Simulation summary

Compound & Symmetry & System & Functional & Calculated direct gap E$_{g}$,dir [eV] & experiment \\
\hline
tetragonal RuIn$_{3}$ & P4$_{2}$/mnm & -1.5% uniaxial strain along [110] & HSE06@PBE & 1.007 & - \\
monoclinic Na$_{4}$SnO$_{3}$ & Cc & -1.6% biaxial strain in the (100) plane & PBE0@PBE & 3.579 & - \\
tetragonal LiLaSn$_{2}$O$_{6}$ & I-42m & - & HSE06@PBE & 3.445 & - \\
tetragonal ordered Sn$_{0.5}$Si$_{0.5}$C & P-4m2 & +1.6% biaxial strain in the (001) plane & GW (G0W0@PBE) & 2.527 & - \\
tetragonal ordered Ge$_{0.5}$Si$_{2.5}$N$_{4}$ & I-4 & at 12 GPa & PBE0@PBE & 6.359 & - \\
TiPtSi & F-43m & -2.4% biaxial strain in the (001) plane, other dimensions held & r2SCAN & 2.006 & - \\
monoclinic KNaH$_{2}$S$_{2}$ & Pm & -1% biaxial strain in the (001) plane & GW (G0W0@LDA) & 4.944 & - \\
Sn2SbNbO6 & Amm2 & - & PBE0 & 2.667 & - \\
chalcopyrite magnesium silicon nitride & - & -2.4% biaxial strain in the (001) plane & PBEsol & 3.663 & MgSiN2 (Pna21): smallest direct gap = 6.35 eV (film, optical transmittance) \\
rock-salt MgS & Fm-3m & - & GW (G0W0@PBE) & 5.285 & - \\
monoclinic Li$_{5}$TaO$_{5}$ & C2/m & - & HSE06@PBE & 5.725 & - \\
orthorhombic Ag$_{2}$S (silver(I) sulfide) & Cmcm & - & HSE06@PBE & 2.136 & Ag2S (P21/c): band gap = 1.14 eV \\
Mg8S7Se & P3m1 & - & HSE06@PBE & 3.526 & - \\
tetragonal Sr$_{3}$SnTi$_{2}$O$_{9}$ & P4/mmm & - & PBE0 & 4.440 & - \\
monoclinic OsSbS & P2$_{1}$/c & - & revTPSS & 1.392 & band gap = 1.2 eV (powder, 300 K, handbook value) \\
SiC & Pnnm & - & HSE06@PBE & 2.667 & SiC (3C, F-43m): smallest direct gap = 6.0 eV (298 K) \\